Cs2HgO2 in I4/mmm was studied in PET-OMat-S (machine-learned potential), where its volume equals 30.3 Å^3/atom. In the lab, it shows a volume of 27.46 Å³/atom (diffraction).

AlAsB₂P₂ in No. 119 (+1.5% uniaxial deformation along [001]) was studied in WC, where its volume equals 15.1 Å^3/atom.

Within PBE+D4, antifluorite Rb2S in Fm-3m is found to have a volume of 39.1 Å^3/atom. Experiment gives it a volume of 37.31 Å³/atom (diffraction).

Cs2AgBiBr6 in Fm-3m (at 3 GPa) was studied in vdW-DF2, where its volume equals 35.5 Å^3/atom.

wurtzite CdSe was studied in LDA, where its volume equals 27.6 Å^3/atom. In the lab, it shows a volume of 28.05 Å³/atom (diffraction).

beta-cristobalite SiO2 in I-42d was studied in GGA-PBEsol, where its volume equals 15.3 Å^3/atom. In experiments on SiO2 (P3221), the volume is 12.58 Å³/atom (298 K, diffraction).

hcp Mg in P63/mmc was studied in GGA-PBEsol, where its volume equals 22.5 Å^3/atom. Measurements on Mg (P63/mmc) find a volume of 23.24 Å³/atom (diffraction).

Within PET-OMat-S (machine-learned potential), D022 Ga₃Nb (ε_biax = -0.75% in the (001) plane) is found to have a volume of 15.9 Å^3/atom. As measured, unstrained Ga3Nb (I4/mmm) has a volume of 15.69 Å³/atom (diffraction).

antiperovskite CMgNi₃ (pressurized to 3 GPa) was studied in GGA-PBE, where its volume equals 11.0 Å^3/atom.

CdS₂Zn in No. 156 was studied in PET-OMAD-S (machine-learned potential), where its volume equals 21.9 Å^3/atom.

hcp Y in No. 194 was studied in r²SCAN, where its volume equals 33.5 Å^3/atom. As measured, it has a volume of 33.79 Å³/atom (diffraction).

α-Al was studied in r²SCAN, where its volume equals 15.9 Å^3/atom. As measured, it has a volume of 16.41 Å³/atom (diffraction).

Within PET-MAD-S 1.6 (machine-learned potential), rock-salt HfN in No. 225 is found to have a volume of 11.6 Å^3/atom. In experiments on it, the volume is 11.53 Å³/atom (diffraction).

Within GGA-PBE, rock-salt SY (pressurized to 1.5 GPa) is found to have a volume of 20.8 Å^3/atom. When SY (Fm-3m) at ambient pressure is measured, the volume is 20.65 Å³/atom (diffraction).

Within revPBE, ReW in No. 221 is found to have a volume of 15.8 Å^3/atom.

Within GGA-PBEsol, Ti2RuCu in P4mm is found to have a volume of 14.1 Å^3/atom.

hexagonal diamond Si in No. 194 (ε_biax = -3% in the (101̄0) plane) was studied in GGA-PBE, where its volume equals 19.6 Å^3/atom. Measurements on unstrained Si (Fd-3m) find a volume of 20.02 Å³/atom (298 K, diffraction).

Within PET-OMat-S (machine-learned potential), TaW2 in P-3m1 is found to have a volume of 16.7 Å^3/atom.

Within LDA, zircon LuO₄V (pressurized to 3 GPa) is found to have a volume of 12.0 Å^3/atom. Measurements on LuO4V (I41/amd) at ambient pressure find a volume of 12.80 Å³/atom (298 K, diffraction).

Within GFN1-xTB (tight binding), Al₂AsP in No. 115 is found to have a volume of 21.4 Å^3/atom.

Mo₂N₃Ta in No. 189 was studied in MACE-MPA-0 (machine-learned potential), where its volume equals 10.3 Å^3/atom.

Within r²SCAN, rock-salt HfC in Fm-3m (+0.5% biaxial strain in the (110) plane) is found to have a volume of 12.6 Å^3/atom.

Within PET-OMAD-S (machine-learned potential), rosiaite-type O₆Sb₂Sr is found to have a volume of 14.6 Å^3/atom. In the lab, it shows a volume of 14.35 Å³/atom (294 K, diffraction).

Al₃AsP₂ in No. 156 was studied in GGA-PBEsol, where its volume equals 21.3 Å^3/atom.

Mo₂NbW in No. 10 was studied in GGA-PBEsol, where its volume equals 15.9 Å^3/atom.

Within r²SCAN, TiP-type AsZr (ε_biax = +2% in the (0001) plane) is found to have a volume of 21.0 Å^3/atom. In the lab, unstrained AsZr (P63/mmc) shows a volume of 20.16 Å³/atom (diffraction).

hcp Cd was studied in WC, where its volume equals 21.1 Å^3/atom. Experimentally, it has a volume of 21.59 Å³/atom (diffraction).

Within LDA, bcc Nb is found to have a volume of 17.2 Å^3/atom. When Nb (Im-3m) is measured, the volume is 17.98 Å³/atom (diffraction).

Within PET-OMat-S (machine-learned potential), fcc Pt (pressurized to 3 GPa) is found to have a volume of 15.5 Å^3/atom. Experiment gives Pt (Fm-3m) at ambient pressure a volume of 15.08 Å³/atom (diffraction).

Within GGA-PBEsol, CMgN₂ in No. 166 is found to have a volume of 10.9 Å^3/atom.

CdMgSe₂ in No. 115 was studied in PET-MAD-S 1.6 (machine-learned potential), where its volume equals 27.5 Å^3/atom.

B3 AlAs (+1% uniaxial deformation along [001]) was studied in PBE+D3(BJ), where its volume equals 22.9 Å^3/atom. Experiment gives unstrained AlAs (F-43m) a volume of 22.67 Å³/atom (diffraction).